DFT results

Formula  Symmetry  Case  Method  Remark  Result  measured
CaCAs2  R-3m  -  PET-MAD-S 1.6 (machine-learned potential)  -  lowest zone-centre optic mode frequency (negative when imaginary) 80.66 cm⁻¹  -
TiHf2C3  I4/mmm  -  HSE06 hybrid DFT  doubtful: it includes the strain energy of another functional's geometry  E_f -1.0 eV/atom  -
SiGe  P3m1  -  r2SCAN meta-GGA  -  theoretical direct band gap 1.030 eV  -
fluorite-type CoSi2  Fm-3m  +2% biaxial strain in the (110) plane  CHGNet 0.3.0 (machine-learned potential)  -  atomic volume 13 Å³ per atom  unstrained CoSi2 (Fm-3m): volume 12.87 Å³/atom (diffraction)
FeV2  P-3m1  -  r2SCAN meta-GGA  without LO-TO splitting  highest phonon wavenumber at q = 0 (without LO–TO splitting) 318 cm⁻¹  -
PtCuRu2O8  Immm  ε_biax = -0.5% in the (100) plane  r2SCAN+SOC  -  atomic volume 10 Å³ per atom  -
CuAl2-type In2Ag  -  -3% biaxial strain in (001), no Poisson relaxation  LAK  -  theoretical energy band gap 0.0 eV  unstrained In2Ag (C16, I4/mcm): band gap 0 eV (a metal, no gap)
AlCuCoTi  Pmm2  -  HSE06 hybrid DFT  -  density of states within about 0.2 eV of the Fermi energy 0.533 states/eV per atom; mean magnitude of the group velocity on the Fermi surface 4.304 10⁵ m/s  -